First-principles data

When Pb2Nb2O3(SeO3)4 (C2/c) is calculated with PBE0, the calculated least direct gap is 4.79 eV. When orthorhombic BaHgS2 (Pmc2_1) is calculated with DFT-HSE06, the calculated least direct gap is 2.10 eV. When orthorhombic CsLu7Se11 (Cmce) (structure relaxed with r2SCAN+rVV10) is calculated with G0W0@HSE06, the calculated least direct gap is 3.09 eV. We ran B3LYP on cubic CdIn2S4 (Fd-3m) and found that its calculated least direct gap is 2.25 eV. Measurements on it find a smallest direct gap of 2.47 eV (300 K, photovoltaic effect). We ran QSGW with the vertex on monoclinic Na2In2SiS6 (Cc) (at the r2SCAN geometry) and found that its calculated least direct gap is 4.50 eV. Experiment gives it a band gap of 3.27 eV (monoclinic). When wurtzite ZnS is calculated with AM05, the calculated least direct gap is 2.25 eV. As measured, ZnS (P63mc) has a band gap of 3.91 eV (2H, 2 K, gap at Gamma). When orthorhombic Os2Si3 (Pbcn) is calculated with r2SCAN+rVV10, the calculated least direct gap is 0.95 eV. Experiment gives it a band gap of 2.3 eV (Ru2Si3 type, orthorhombic, 300 K, direct). We ran G0W0@r2SCAN on monoclinic ZnAs2 (at the r2SCAN geometry) and found that its calculated least direct gap is 1.08 eV. Experiment gives it a band gap of 0.9 eV (298 K). We ran DD-RSH-CAM with spin-orbit coupling on Cs2AgInCl6 double perovskite (structure relaxed with r2SCAN+rVV10) and found that its calculated least direct gap is 4.20 eV. When ScAlO3 perovskite (Pnma) is calculated with rev-vdW-DF2, the calculated least direct gap is 4.79 eV. We ran B3LYP on tetragonal Tl2CdSnSe4 (I-42m) and found that its calculated least direct gap is 1.93 eV. As measured, it has a band gap of 1.39 eV (optical). We ran HSE06+D3 on Tl2O (R-3m) and found that its calculated least direct gap is 1.06 eV. When BaZnF4 (Cmc21) is calculated with DFT-HSE06, the calculated least direct gap is 7.15 eV. We ran vdW-DF2 on NaCl-type HoN (remark: 4f levels left out) and found that its calculated least direct gap is 0.73 eV. When HoN (Fm-3m) is measured, the smallest direct gap is 1.48 eV (film, optical spectroscopy). When cadmoselite (CdSe) is calculated with B3LYP, the calculated least direct gap is 1.57 eV. In experiments on it, the band gap is 1.74 eV (α, 298 K). We ran DFT-HSE06 on orthorhombic Cs3Cu2I5 (Pnma) and found that its calculated least direct gap is 3.71 eV. Experiment gives it an optical gap of 4.25 eV (as the lowest-energy peak, at 10 K, by photoluminescence excitation spectroscopy, on a single crystal).